ordered Sr2InAu3Sn1.5Ge2.5 (space group Fmm2, #42) by PBEsol → formation energy -0.5 eV atom⁻¹
Hg2ZnTe3 (space group P3m1), (11-20) surface, 4.5 Å film by r2SCAN → theoretical VBM–CBM gap 1.8 eV
SrZnO2 (strontium zincate) (space group Pnma, #62), (010)-oriented surface, thickness t = 8.3 Å by HSE06 → theoretical VBM–CBM gap 3.0 eV; vs experiment: SrZnO2 (Pnma): band gap 3.95 eV (nanostructure, optical absorption edge)
Ca3 Pd1 Zn8 (space group C2/m, #12) by PBEsol → average DOS within approximately ±0.4 eV of the Fermi level 0.419 states/eV per atom
KAg2PSe4 (space group I-42m), Sb substituting for P, 1 in 4 by HSE06 → theoretical largest gap near E_F 1.289 eV, theoretical occupied-unoccupied gap 1.289 eV
In7PAs4Sb2 (space group R3m) by BEEF-vdW → theoretical occupied-unoccupied gap 0.000 eV
Co4 Ga5 Mn1 (space group P4/mmm, #123) by MACE-MPA-0 (machine-learned potential) → G_VRH 67.37 GPa, Hill-averaged Young's modulus 174.9 GPa, elastic constant C11 217.2 GPa, elastic constant C12 110.8 GPa, elastic constant C13 120.2 GPa, elastic constant C33 171.1 GPa
D022 NbAl3 (space group I4/mmm), Pt substituting for Nb, 1 in 9 by SCAN (remark: doubtful: it includes the strain energy of another functional's geometry) → ΔE_sub 0.1 eV
Ga1 In1 N3 Sc1 (space group C2, #5), neutral O interstitial defect (O(i)), 36-atom supercell, referenced to the pure elements by r2SCAN → E_form 0.1 eV
Al1 Cu5 Zn2 (space group I4/mmm, #139) by PET-MAD-S 1.6 (machine-learned potential) → formation energy -0.1 eV atom⁻¹
alpha-trizinc divanadate, Bi substituting for vanadium (Bi(V)), 1 in every 4 substituted by r2SCAN+D3(BJ) → theoretical largest gap near E_F 1.398 eV, theoretical occupied-unoccupied gap 1.398 eV; vs experiment: undoped Zn3V2O8 (Cmce): band gap 2.96 eV (powder, UV-vis absorption edge with integrating sphere)
Nb6 Sn6 Sr1 (space group P6/mmm, #191), neutral Sn vacancy defect (Vac(Sn)) (site 3 of 3), 26-atom supercell by r2SCAN → mean radial shift ⟨Δr⟩ of the defect's first neighbours (negative if inward) -0.021 Å, maximum host-atom displacement Δr_max 0.345 Å
NaAg4Cl5 (space group I4/mmm), (100) surface, 5.8 Å film by vdW-DF-cx (remark: doubtful: the cells may differ in a second way, such as a distortion that only some of them made, so their differences needn't come from the stated change) → electron affinity (EA) 3.9 eV
(10-10) Au1 Ca3 Ge2 Sn3 surface (space group P-62m, #189), thickness t = 13.0 Å by PBEsol → average DOS within approximately ±0.2 eV of the Fermi level 0.363 states/eV per atom
Pd3 Si1 Sr1 (space group P4/nmm, #129) by HISS → average DOS within approximately ±0.4 eV of the Fermi level 0.273 states/eV per atom
LaVN2 (space group P3121), (10-10) surface, 16.0 Å film by LDA → average DOS within approximately ±0.2 eV of the Fermi level 0.579 states/eV per atom, spin polarization near E_F -4.36 %, largest atomic spin magnetic moment 1.159 μ_B